LAK gives Li2ZrF6 in P-31m a calculated least direct gap of 7.43 eV.

As measured, GeO2 (P3121) has a band gap of 6.6 eV (hexagonal, quartz type). r2SCAN0 gives quartz-type GeO2 a calculated least direct gap of 6.95 eV.

When KSb5S8 (Pc) is measured, the optical gap is 1.82 eV (crystalline). r2SCAN0 predicts that KSb5S8 in Pc has a calculated least direct gap of 3.19 eV.

B3LYP predicts that rock-salt CrN in Fm-3m has a calculated least direct gap of 2.12 eV.

r2SCAN+rVV10, corrected for spin-orbit coupling gives Tl2Te in C2/c a calculated least direct gap of 0.57 eV.

r2SCANh gives Pb7O7BBr3 in C2/c (on the r2SCAN structure) a calculated least direct gap of 2.93 eV.

DFT (r2SCAN) gives cubic CaZrO3 in Pm-3m a calculated least direct gap of 4.23 eV.

Experimentally, SbSBr (Pnma) has a band gap of 2.22 eV. G0W0@r2SCAN predicts that SbSBr in Pnma (on the r2SCAN+rVV10 structure) has a calculated least direct gap of 2.85 eV.